Simulation summary

compound  symmetry  measured  functional  result
monoclinic Sc₄Mg₃Co₂  P2/m  -  DFT (r2SCAN)  formation enthalpy -0.12 eV per atom
orthorhombic V₆Mo₅Rh  Immm  -  DFT (r2SCAN)  spectral width of the indefinite-permittivity range 0.00 eV; mean imaginary dielectric constant ε₂ due to interband transitions at wavelengths of 800 to 2500 nm 59
Y4NiTeSe2  P2/m  -  hybrid DFT (HSE06)  calculated VBM–CBM gap 0.00 eV
trigonal GaAlTeS  P3m1  -  DFT (r2SCAN)  r2SCAN band gap without spin-orbit coupling 1.31 eV
tetragonal CsRb₂CuO₂  I4/mmm  -  r2SCAN+rVV10  Bader volume averaged over Cs sites 38.7 Å^3; Bader volume averaged over Rb sites 25.1 Å^3; Bader volume averaged over Cu sites 22.2 Å^3; Bader volume averaged over O sites 18.6 Å^3
AgMo6Se6  C2/m  -  r2SCAN+rVV10  color coordinate L* 71; CIELAB red-green coordinate a* -1; CIE b* -2; chroma in the CIE L*a*b* colour space 3
BaAu4In2  I4/mcm  -  DFT (r2SCAN)  free-carrier plasma frequency 5.15 eV; rms Fermi velocity ⟨v_F²⟩^(1/2) 7.51 ×10⁵ m/s; ρ_0λ product 15.0 ×10⁻¹⁶ Ω m²; min. plasma freq. 4.53 eV; largest principal value of ω_p 6.19 eV; product of bulk resistivity and mean free path (ρ_0λ) along the optimal axis 9.74 ×10⁻¹⁶ Ω m²
rhombohedral Ti₃Co₄In  R-3m  -  DFT (r2SCAN)  average Bader charge of Ti 1.35 e; average Bader charge of Co -1.01 e; average Bader charge of In -0.03 e
monoclinic AgAsS₂  Cc  AgAsS2 (C2/c): band gap 1.95 eV (powder, diffuse reflectance absorption edge); AgAsS2 (phase not stated): smallest direct gap 2.14 eV (293 K, photoconductivity spectral maximum)  hybrid DFT (HSE06)  calculated lowest direct bandgap 2.12 eV; calculated band gap with SOC 2.00 eV
tetragonal SrVRuAs₂  I-4m2  -  DFT (r2SCAN)  magnetic moment 0.00 μB per atom
monoclinic Mg₈PtSi₂  C2/m  -  DFT (r2SCAN)  small-sphere absorption in water over the 400–700 nm range 9.8 μm²/μm³; small-sphere absorption in water over the 700–1350 nm range 3.9 μm²/μm³
FrHgCl2  I4mm  -  r2SCAN+rVV10  ab-plane effective electron mass 0.82 m₀; electron effective mass along [001] 0.11 m₀